## ScZrAg2 [P4mm]
DFT-r2SCAN results
Sc 3d PDOS at EF (states/eV/Sc atom): 1.17
Zr 4d PDOS at EF (states/eV/Zr atom): 1.15
Ag 4d PDOS at EF (states/eV/Ag atom): 0.030

## AlZr6Te2 [P-62m, No. 189]
DFT-r2SCAN results
distance between the nearest zirconium and aluminum atoms: 2.72 angstrom
distance between the nearest zirconium and tellurium atoms: 2.93 angstrom

## In2SnI8 [C2/m]
r²SCAN+rVV10 results
occupation n_5p per I atom: 5.2
normalized first moment of the occupied I 5p projected density of states about the VBM: -1.85 eV

## PaGa2BaBr8 [P2/m, No. 10]
r²SCAN+rVV10 shifted to the HSE06 gap results
index of refraction at 589 nm for light polarized 20° from the c-axis: 1.85
nb(589 nm): 1.89
RI at 589 nm (vibration direction 23° from a): 1.90

## HfRh2Ba3O9 [P-3m1, No. 164]
DFT-r2SCAN results
magnetization M: 0.13 μ_B/atom

## Pd5MnP [P4/mmm, No. 123]
DFT-r2SCAN results
μ0M: 0.52 T
DOS spin polarization at EF: 36 %
lab value: saturation moment per atom 0.5714 μB (anti-CeCoIn5-type tetragonal, powder, 2 K, isothermal magnetization)

## magnesium metasilicate ilmenite
DFT-r2SCAN results
single-crystal elastic constant C11: 465 GPa
single-crystal elastic constant C12: 153 GPa
single-crystal elastic constant C13: 80.8 GPa
single-crystal elastic constant C33: 377 GPa
single-crystal elastic constant C44: 109 GPa
single-crystal elastic constant C14: 17.3 GPa
lab value: C11 472 GPa (ilmenite, single crystal), C12 168 GPa (ilmenite, single crystal), C13 70 GPa (ilmenite, single crystal), C33 382 GPa (ilmenite structure, 298 K), C44 104 GPa (single crystal, Brillouin spectroscopy at room conditions)

## GaCuLa [P-6m2, No. 187]
DFT-r2SCAN results
absorptive part ε2 of the interband dielectric function averaged from 800 to 2500 nm: 32